compound; space group; system; functional; result; lab value
Cu2In2SiS6; Cc; point defect V_In× (site 1 of 2), 44 atoms/cell; DFT-HSE06; "calculated widest DOS gap near the Fermi level E_F 1.053 eV; calculated energy separation between the highest filled and lowest empty states 0.272 eV; total spin magnetic moment of the cell 1 Bohr magnetons; maximum atom-resolved spin moment 0.321 Bohr magnetons"; -
MgZr3Pd12; P4/mmm; point defect V_Pd× (site 1 of 5), 32 atoms/cell; DFT-r2SCAN; average DOS within approximately ±0.4 eV of the Fermi level 0.273 states/eV per atom; -
B-tantalum pentoxide; -; -; optB88-vdW; "calculated widest DOS gap near the Fermi level E_F 3.222 eV; calculated energy separation between the highest filled and lowest empty states 3.222 eV"; Ta2O5 (Amm2): band gap 4.0 eV (powder, diffuse reflectance)
Na2SrPbCl6; R3; point defect V_Na× (site 1 of 2), 40 atoms/cell; vdW-DF2; "total spin magnetic moment of the cell 0.993 Bohr magnetons; maximum atom-resolved spin moment 0.049 Bohr magnetons"; -